DFT results

| compound | symmetry | system | theory | remark | result | observed |
|---|---|---|---|---|---|---|
| rhombohedral RbBaCl3 | #148 | fixed RbPbCl3 cell | PBEsol | - | harmonic average of the effective mass of holes over crystal directions 3.470 mₑ | - |
| triclinic C2ClNO | #2 | at 1.5 gigapascals | HSE06+D3 | - | calculated Eg^dir 4.896 eV | - |
| hexagonal LaCuGe | #187 | - | r²SCAN | - | lowest ω_opt(Γ) (< 0 if imaginary) 105.3 1/cm | - |
| hexagonal Pb8SSe7 | #187 | - | MS1 | doubtful: it includes the strain energy of another functional's geometry | heat of formation -0.4 eV atom⁻¹ | - |
| TiGa3 | Pm-3m | - | HSE03 | - | V/N 16 A^3/atom | TiGa3 (I4/mmm): volume = 15.75 Å³/atom (diffraction) |
| MnCo2Al3 | P4/mmm | - | MACE-MPA-0 (machine-learned potential) | - | C44 133.1 GPa; ν_VRH 0.238; aggregate compressional wave velocity VP 6.729 km/s; transverse sound velocity vt of the polycrystalline aggregate 3.946 km/s; Debye temperature derived from elastic moduli 567.2 K | - |
| trigonal RePtSe2Te2 | #164 | - | r²SCAN | - | N(E) within ~0.2 eV of EF 0.388 states/eV per atom; near-EF spin polarization 19.11 %; maximum local spin moment 1.460 Bohr magnetons | - |
| monoclinic Ag2N2C2SO | #6 | - | SevenNet-l3i5+D3(BJ) (machine-learned potential) | - | heat of formation 0.0 eV atom⁻¹ | - |
| trigonal ZrMo2CrN4 | #156 | - | PBEsol | - | N(E) within ~0.2 eV of EF 0.462 states/eV per atom; near-EF spin polarization 24.30 %; maximum local spin moment 1.251 Bohr magnetons | - |
| orthorhombic Cu2PbS2Te | #44 | at 1 gigapascals | PBEsol+DMFT | - | largest long-lived d-shell local moment in the paramagnetic state 0.020 Bohr magnetons; max. d-shell μ_inst 0.438 Bohr magnetons; effective mass enhancement 1.009 | - |
| monoclinic CdZn3SSe3 | #8 | - | PET-OMat-S (machine-learned potential) | - | lowest ω_opt(Γ) (< 0 if imaginary) 43.26 1/cm | - |
| tetragonal C2HgN2 | #122 | - | HSE06+D3 | - | calculated band-gap energy 6.3 eV | - |
| tetragonal Hf5Mo4Fe | #123 | - | SevenNet-l3i5 (machine-learned potential) | - | incompressibility 174 GPa | - |
| In2CuSn | Fm-3m | at 4 GPa | PBEsol | - | N(E) within ~0.2 eV of EF 0.513 states/eV per atom | - |
| rhombohedral Ni3Te4 | #166 | - | MACE-MPA-0 (machine-learned potential) | - | lowest ω_opt(Γ) (< 0 if imaginary) 40.45 1/cm | - |
| monoclinic PdSeBr | #12 | - | MS2 | - | conduction-band effective mass 0.48 mₑ | - |